{"formula": "B2 AuCd", "xc": "LDA", "average volume per atom [Å³/atom]": 17.7, "experiment": "volume = 18.30 Å³/atom (diffraction)"}
{"formula": "WMo7N8", "sg": "Cm", "xc": "revPBE", "average volume per atom [Å³/atom]": 10.3}
{"formula": "In₂Sb₂Se₃Te₃", "sg": "#44", "xc": "r²SCAN", "average volume per atom [Å³/atom]": 28.5}
{"formula": "TiAl3-type NbGa₃", "xc": "GGA-PBE", "average volume per atom [Å³/atom]": 16.1, "experiment": "volume = 15.69 Å³/atom (diffraction)"}
{"formula": "HT-lithium cobalt oxide", "xc": "r²SCAN", "average volume per atom [Å³/atom]": 7.9, "experiment": "volume = 8.04 Å³/atom (298 K, diffraction)"}
{"formula": "K₂GeBr₆", "sg": "#128", "xc": "PBE+D3(BJ)", "average volume per atom [Å³/atom]": 30.3}
{"formula": "CaIn", "sg": "#221", "case": "+1% [111] uniaxial strain", "xc": "r²SCAN", "average volume per atom [Å³/atom]": 28.7}
{"formula": "HZO", "sg": "#115", "xc": "GGA-PBEsol", "average volume per atom [Å³/atom]": 10.9}